First-principles data

We ran a Pourbaix diagram (r²SCAN, with tabulated energies of ions and oxides) on Cd2Mn3O8 (space group C2/m, #12) (pH: 14) and found that its maximum Pourbaix decomposition energy at pH 14 from 0.6 to 1.5 V is 0.08 eV per atom, its peak proportion of atoms other than oxygen and hydrogen passing into solution or the gas phase in the 0.6 to 1.5 V window at pH 14 is 100 % and its volume ratio of oxygen-containing solid products to the parent phase at its least stable potential between 0.6 and 1.5 V at pH 14 is 0.0.